Simulation summary

Within HSE06, the sodium lutetium oxide NaLuO<sub>2</sub> [C2/c] is found to have a theoretical energy band gap of 5.6 eV.

Within DD-r2SCANH with spin-orbit coupling, Rb3BrCl2 [P4/mmm] is found to have a theoretical energy band gap of 7.5 eV.

the dysprosium nickel silicide Dy<sub>2</sub>NiSi<sub>2</sub> [Immm] was studied in r²SCAN (remark: 4f levels left out), where its theoretical energy band gap equals 0.0 eV.

Within HSE06, Be<sub>3</sub>BN<sub>3</sub> [P6<sub>3</sub>] is found to have a theoretical energy band gap of 5.2 eV.

PbBrF [P4/nmm] was studied in r2SCAN+rVV10, where its theoretical energy band gap equals 2.9 eV.

Within HSE06, InGeAsO<sub>6</sub> [P312] is found to have a theoretical energy band gap of 4.0 eV.

the lithium beryllium aluminum nitride LiBe<sub>4</sub>AlN<sub>4</sub> [P2/m] was studied in r²SCAN, where its theoretical energy band gap equals 4.9 eV.

Within optB86b-vdW, Li<sub>2</sub>SeO<sub>3</sub> [C2/m] is found to have a theoretical energy band gap of 4.0 eV.

Within HSE06, K3LuI6 [C2] is found to have a theoretical energy band gap of 4.8 eV.

La3AsS3 [C2] was studied in HSE06, where its theoretical energy band gap equals 1.3 eV.

the sodium lutetium telluride NaLuTe<sub>2</sub> [Fd-3m] was studied in HSE06, where its theoretical energy band gap equals 2.0 eV.

L12 TmIn<sub>3</sub> was studied in r²SCAN (remark: 4f levels left out), where its theoretical energy band gap equals 0.0 eV. As measured, TmIn3 (Pm-3m) has a band gap of 0 eV (metallic, no gap).

Within r²SCAN, the magnesium aluminum phosphide Mg<sub>3</sub>AlP<sub>3</sub> [P2<sub>1</sub>/c] is found to have a theoretical energy band gap of 2.5 eV.

ordered CuGa<sub>0.5</sub>Al<sub>0.5</sub>Se<sub>2</sub> [I-4] was studied in HSE06, where its theoretical energy band gap equals 1.8 eV. When CuGa0.5Al0.5Se2 (alloy) is measured, the band gap is 2.21 eV (single crystal, 10 K, from A exciton series, wavelength-modulated reflectivity).

Within r²SCAN, KNaMoO4 [C2/m] is found to have a theoretical energy band gap of 4.7 eV.

Within r²SCAN, RuGe [Pm-3m] is found to have a theoretical energy band gap of 0.0 eV. Experimentally, RuGe (B20 cubic, P213) has a band gap of 0.15 eV (ceramic, electrical resistivity).

Within r²SCAN, the thorium vanadium boride ThVB<sub>4</sub> [Cmmm] is found to have a theoretical energy band gap of 0.0 eV.

Within HSE06, silver niobium selenide (AgNbSe3) [No. 63] is found to have a theoretical energy band gap of 0.0 eV.

bismuth oxysulfide [Pnnm] (start: r²SCAN) was studied in GW (G0W0@r2SCAN), where its theoretical energy band gap equals 1.7 eV.

Within r2SCAN+rVV10, the strontium zinc beryllium fluoride Sr<sub>2</sub>ZnBeF<sub>8</sub> [I-4] is found to have a theoretical energy band gap of 6.7 eV.

Within HSE06, the potassium strontium antimonide KSrSb [Pnma] is found to have a theoretical energy band gap of 2.0 eV.

Within HSE06, the thallium tin fluoride Tl<sub>2</sub>SnF<sub>6</sub> [P-3m1] is found to have a theoretical energy band gap of 5.3 eV.

Within r²SCAN, K4CdAs2 [R-3m] is found to have a theoretical energy band gap of 1.0 eV.

K<sub>2</sub>ZnSiO<sub>4</sub> [I-4] was studied in DD-r2SCANH with spin-orbit coupling, where its theoretical energy band gap equals 7.6 eV.

Zn<sub>2</sub>(BO<sub>3</sub>)(OH) [P2<sub>1</sub>] was studied in HSE06, where its theoretical energy band gap equals 5.0 eV. Experimentally, Zn2(BO3)(OH) (P21) has a band gap of 5.33 eV (powder, 295 K, diffuse reflectance).

Within HSE06, CaSnS3 [C2/c] is found to have a theoretical energy band gap of 2.4 eV. In the lab, CaSnS3 (orthorhombic, Pnma) shows a band gap of 1.72 eV (film).

the sodium aluminum telluride NaAlTe<sub>2</sub> [I-42d] was studied in HSE06, where its theoretical energy band gap equals 3.1 eV.

Within an optimally tuned hybrid with spin-orbit coupling, TlSbO<sub>3</sub> [P-31m] is found to have a theoretical energy band gap of 5.2 eV.

Within HSE06, Be<sub>2</sub>(BO<sub>3</sub>)(OH) [P2<sub>1</sub>] is found to have a theoretical energy band gap of 8.0 eV.

ZrP<sub>2</sub>S<sub>7</sub> [Fddd] was studied in r2SCAN+rVV10, where its theoretical energy band gap equals 1.8 eV.

Within HSE06+D3, TlBi<sub>2</sub>O<sub>2</sub>Cl<sub>5</sub> [Cc] is found to have a theoretical energy band gap of 2.5 eV.

InTeI [P2<sub>1</sub>/c] was studied in r2SCAN+rVV10, where its theoretical energy band gap equals 2.0 eV.